Simulation summary

According to MACE-MPA-0 (machine-learned potential), trigonal Ge2C (space group P3m1) has an average volume per atom of 15.3 Å³ per atom.
According to r²SCAN, Cd3S2Se (space group P3m1) has a calculated VBM–CBM gap of 1.11 eV.
According to rSCAN, RhCo (space group R-3m) (at 4.5 GPa) has an electronic density of states near the Fermi level (within about 0.2 eV) of 1.053 states/eV per atom, a mean carrier speed at the Fermi energy of 4.173 10⁵ m/s, an electron spin polarization in an energy window around E_F of -60.23 % and a maximum spin magnetic moment on a single atom of 2.088 Bohr magnetons.
According to GFN1-xTB (tight binding), fcc Sn (+2.4% [111] uniaxial strain) has an average volume per atom of 20.4 Å³ per atom. In the lab, unstrained Sn (I41/amd) shows a volume of 27.06 Å³/atom (298 K, diffraction).
At the GGA-PBE level, tetragonal PdF2 (remark: doubtful: the cells may be in different spin or electronic states, so their differences needn't come from the stated change) shows an electronic density of states near the Fermi level (within about 0.2 eV) of 0.768 states/eV per atom.
According to r²SCAN, orthorhombic Ba3Ru2SnO9 (space group Cmmm) (remark: doubtful: it includes the strain energy of another functional's geometry) has an E_form of -2.14 eV atom⁻¹.
According to LDA, rhombohedral InAlPSb (space group R3m) (under biaxial strain of -2% in the (0001) plane) (remark: doubtful: the gap is so narrow that the bands may be crossed or inverted) has a calculated direct band gap of 0.075 eV.
According to GGA-PBEsol, rhombohedral Y6ScGaN8 (space group R-3m) has an E_form of -1.65 eV atom⁻¹.
At the r²SCAN+D3(BJ) level, BeBrCl (space group Ima2) shows a maximum distance from Cl to its first-shell neighbors of 2.025 Å.
According to GFN1-xTB (tight binding), 2H graphite (C) (remark: without LO-TO splitting) has a maximum zone-center phonon frequency (no LO-TO splitting) of 1505 cm⁻¹. Measurements on C (P63/mmc) find a highest zone-centre phonon of 1588 cm⁻¹ (graphite, E1u infrared-active mode, infrared spectroscopy).
At the rev-vdW-DF2 level, orthorhombic MnNbS4 (space group Amm2) ((100) biaxial strain, ε_∥ = +2.4%, ε_⊥ = 0) shows a total magnetic moment per atom of 0.00 μB/atom.
At the GGA-PBEsol level, a sheet of ordered GeS0.5Se0.5 (in-plane strain: +2%, biaxial) shows an ionization potential (IP) of 4.73 eV.
At the rigid-ion Morse (force field) level, α-quartz GeO2 shows a bulk elastic modulus of 10 GPa. When GeO2 (P3221) is measured, the bulk modulus is 34.3 GPa (quartz structure, isothermal, EXAFS compression).
At the GGA-PBEsol level, a sheet of HfSSe shows an average in-plane Young's modulus Y_2D of 74.67 N/m.
At the r²SCAN+D3(BJ) level, H2SeO4 (space group P212121) (+0.5% uniaxial strain along [010]) shows an average volume per atom of 10.9 Å³ per atom. In experiments on unstrained H2SeO4 (P212121), the volume is 11.54 Å³/atom (diffraction).
At the GLLB-SC level, orthorhombic ordered Hf0.25Ti0.75O2 (space group Immm) ((001) biaxial strain, ε_∥ = +2.25%, ε_⊥ = 0) (remark: doubtful) shows an effective mass of electrons of 1.43 m₀.
At the GGA-PBEsol level, In5N2As3 (space group R3m) (+1.6% uniaxial strain along [0001]) shows an average volume per atom of 22.8 Å³ per atom.
According to PET-OMat-S (machine-learned potential), IrPtGe2 (space group Pmn21) (-1.6% biaxial strain in the (001) plane) has an average volume per atom of 16.1 Å³ per atom.
At the PET-MAD-S 1.6 (machine-learned potential) level, tetragonal ordered Hf2Al0.5Ga0.5 (space group P4/mcc) shows a bulk elastic modulus of 94 GPa.
At the GGA-PBEsol level, hexagonal EuPtBi (space group P-6m2) (at 2 GPa) shows an electronic density of states near the Fermi level (within about 0.2 eV) of 1.911 states/eV per atom, a mean carrier speed at the Fermi energy of 1.186 10⁵ m/s, an electron spin polarization in an energy window around E_F of 86.93 % and a maximum spin magnetic moment on a single atom of 6.496 Bohr magnetons.
According to PBE+U, bracewellite (HCrO2) has a maximum spin magnetic moment on a single atom of 2.905 Bohr magnetons.
At the HSE level, trigonal MgCdZnO3 (space group P3m1) shows a calculated VBM–CBM gap of 1.30 eV.
According to r²SCAN, marcasite-type RuAs2 (space group Pnnm) has a calculated direct band gap of 0.939 eV.
At the GGA-PBEsol level, rock salt HfN shows an average volume per atom of 11.4 Å³ per atom. Measurements on HfN (Fm-3m) find a volume of 11.53 Å³/atom (diffraction).
At the PBE+D3(BJ) level, trigonal GaAl2N3 (space group P3m1) (under biaxial strain of +2% in the (0001) plane) shows an average volume per atom of 11.3 Å³ per atom.
At the LDA level, Sn2ZnO3 (space group P4/nmm) (at 1 GPa) shows an average volume per atom of 16.2 Å³ per atom.
According to r²SCAN, trigonal FeCoPt (space group P3m1) has an electronic density of states near the Fermi level (within about 0.2 eV) of 0.903 states/eV per atom, a mean carrier speed at the Fermi energy of 3.322 10⁵ m/s, an electron spin polarization in an energy window around E_F of -64.65 % and a maximum spin magnetic moment on a single atom of 3.035 Bohr magnetons.
According to PET-OMat-S+D3(BJ) (machine-learned potential), Mg2SnSiN4 (space group I-4) (+4.5% biaxial strain in the (001) plane) has a ΔE vs. the undeformed cell of 17.62 meV/atom and an avg. in-plane stress (+ = tension) of 5.149 GPa.
According to r²SCAN, trigonal ordered Ge0.625Si0.375 (space group P3m1) (-2.4% [0001] uniaxial strain) has an average volume per atom of 21.4 Å³ per atom.
At the GGA-PBEsol level, monoclinic Ga3AsSb2 (space group Cc) (P1-type ordering) shows an E_form of -0.18 eV atom⁻¹.
According to MACE-MPA-0 (machine-learned potential), tetragonal LaFePtGe2 (space group I-4m2) has an E_form of -0.69 eV atom⁻¹.
According to GGA-PBEsol, tetragonal CoCuAl2 (space group P4mm) has an electronic density of states near the Fermi level (within about 0.2 eV) of 0.420 states/eV per atom, a mean carrier speed at the Fermi energy of 4.571 10⁵ m/s, an electron spin polarization in an energy window around E_F of -2.50 % and a maximum spin magnetic moment on a single atom of 0.665 Bohr magnetons.